Simulation summary

We ran EAM (force field) on Co$_2$PtCuAl$_2$ [P$\bar{4}$m2] (remark: doubtful: it relaxed to a cell whose proportions differ from the given one's by over 8%) and found that its bulk modulus is 106 GPa.
When Pb$_2$SnGeS$_6$ [Amm2] is calculated with GGA-PBE (remark: doubtful), the hole mass (harmonic mean over directions) is 0.907 m_e.
When Cs$_4$RhCuC$_4$ [P$\bar{3}$m1] ((11$\bar{2}$0) in-plane biaxial strain of +4.5%) is calculated with vdW-DF (remark: doubtful), the electron effective mass is 0.65 electron masses.
When Li4Cl3Br [C2/m] is calculated with GGA-PBEsol, the shortest distance from Li to its first shell of neighbours is 2.499 Å and the longest distance from Li to its first shell of neighbours is 2.649 Å.
We ran SevenNet-l3i5 (machine-learned potential) on Gd2O3 [P-4m2] (remark: without LO-TO splitting) and found that its highest zone-center phonon is 528 cm⁻¹. In the lab, Gd2O3 (Ia-3) shows a highest zone-centre phonon of 569 cm⁻¹ (powder, Raman).
When Zr$_2$Ti$_3$N$_5$ [C2/m] ((001) in-plane biaxial strain of -1.5%) is calculated with GGA-PBE, the density of states within about 0.2 eV of the Fermi level is 0.409 states/eV per atom, the energy relative to the unstrained cell is 8.363 meV/atom and the mean in-plane stress, positive in tension is -8.407 GPa.
When W2MoReS8 [Cm] (+2% biaxial strain in the (100) plane, other dimensions held) is calculated with PBE+D3(BJ), the mean distance to the nearest neighbour is 2.405 Å, the shortest distance from Mo to its first shell of neighbours is 2.415 Å and the longest distance from Mo to its first shell of neighbours is 2.424 Å.
We ran SevenNet-l3i5 (machine-learned potential) on AuAg$_2$Sn [P$\bar{6}$m2] and found that its formation energy is 0.14 eV per atom.
When GeBi$_3$SbS$_7$ [P3m1] is calculated with rVV10, the lowest optical phonon at the zone centre (negative if imaginary) is -36.51 cm⁻¹.
When Mg$_{14}$SiSb [Amm2] is calculated with SevenNet-l3i5 (machine-learned potential), the volume is 22.5 Å³ per atom.
We ran HSE03 on In$_5$AlN$_6$ [P31m] and found that its computed smallest direct gap is 0.966 eV.
We ran SCAN on rhombohedral germanium telluride (+2.4% [0001] uniaxial strain) and found that its lowest optical phonon at the zone centre (negative if imaginary) is 92.22 cm⁻¹.
When Ge3SSeTe [I4mm] is calculated with GGA-PBE, the volume is 24.2 Å³ per atom.
When 1T-palladium ditelluride (at a pressure of 6 GPa) is calculated with r²SCAN, the volume is 23.0 Å³ per atom. In experiments on PdTe2 (P-3m1) at ambient pressure, the volume is 23.90 Å³/atom (113 K, diffraction).
We ran GGA-PBE on SiGe [P-6m2] (+2.4% biaxial strain in the (10-10) plane) and found that its lowest optical phonon at the zone centre (negative if imaginary) is 54.27 cm⁻¹.
We ran PBE+D3(BJ) on copper(II) selenide (CuSe) [P4/nmm] and found that its lowest optical phonon at the zone centre (negative if imaginary) is 112.0 cm⁻¹.
When BaSrZr$_2$O$_6$ [Fm$\bar{3}$m] is calculated with MACE-MPA-0 (machine-learned potential), the shear modulus (Hill average) is 86.70 GPa, the Young's modulus (Hill average) is 218.8 GPa, the elastic constant C11 is 299.8 GPa, the elastic constant C12 is 79.80 GPa, the elastic constant C44 is 73.89 GPa and the Poisson's ratio (Hill average) is 0.262.
When anatase-type tin dioxide ((001) in-plane biaxial strain of +1.2%) is calculated with HSE06@PBE, the computed band gap is 3.15 eV. Experimentally, unstrained SnO2 (P42/mnm) has a band gap of 3.5 eV (approximate).
We ran SevenNet-l3i5 (machine-learned potential) on thallium bismuth selenide (TlBiSe$_2$) [R$\bar{3}$m] ((0001) in-plane biaxial strain of +2%) and found that its energy relative to the unstrained cell is 3.591 meV/atom and its mean in-plane stress, positive in tension is 0.931 GPa.
When Ga3AlO6 [R3] (-3% biaxial strain in the (0001) plane) is calculated with GGA-PBE, the electron effective mass is 0.28 electron masses.
We ran r2SCAN+rVV10 on Co [Fm-3m] and found that its volume is 10.7 Å³ per atom. When it is measured, the volume is 11.13 Å³/atom (291 K, diffraction).
We ran MACE-MPA-0 (machine-learned potential) on Ca$_2$BiTaO$_6$ [I4/m] (at a pressure of 4 GPa) and found that its volume is 14.1 Å³ per atom.
When laitakarite (Bi$_4$Se$_3$) ((0001) in-plane biaxial strain of -0.8%) is calculated with PBE+D3(BJ), the lattice constant a is 4.242 Å, the lattice constant c is 39.91 Å, the density is 8.592 g/cm³, the mean distance to the nearest neighbour is 2.954 Å, the shortest distance from Bi to its first shell of neighbours is 2.892 Å and the longest distance from Bi to its first shell of neighbours is 3.416 Å. Experiment gives unstrained Bi4Se3 (hexagonal axes, R-3m) a = 4.27, c = 40 Å (single crystal, X-ray diffraction).
When AgCuCl$_2$ [R3m] (at a pressure of 3 GPa) is calculated with GGA-PBEsol, the computed band gap is 0.65 eV.